DFT results

- SnSb2Se2Te2, 2D sheet: r2SCAN theoretical VBM–CBM gap 0.5 eV
- CoNiSi2Ge2 [P4mm], 1 + 1 superlattice: rSCAN theoretical VBM–CBM gap 0.0 eV
- PbHgTe2, sheet: HSE06 theoretical VBM–CBM gap 1.2 eV
- HfVO4 [P-421m], 2/2 SL: PBE theoretical VBM–CBM gap 0.0 eV
- Ta2CuAgS4 [P3m1], 1/1 SL: r2SCAN theoretical VBM–CBM gap 0.0 eV
- InGaAl2P4 [Pm], 2/2 SL: HSEsol theoretical VBM–CBM gap 1.9 eV
- cubic perovskite AgTaO3: HSE06@PBE theoretical VBM–CBM gap 3.4 eV
- CdZnSeS [P-4m2], 2/2 SL: r2SCAN theoretical VBM–CBM gap 1.4 eV; vs expt.: Cd0.5Zn0.5S0.5Se0.5 (wurtzite, P63mc): band gap 2.45 eV (film, 300 K, optical transmission)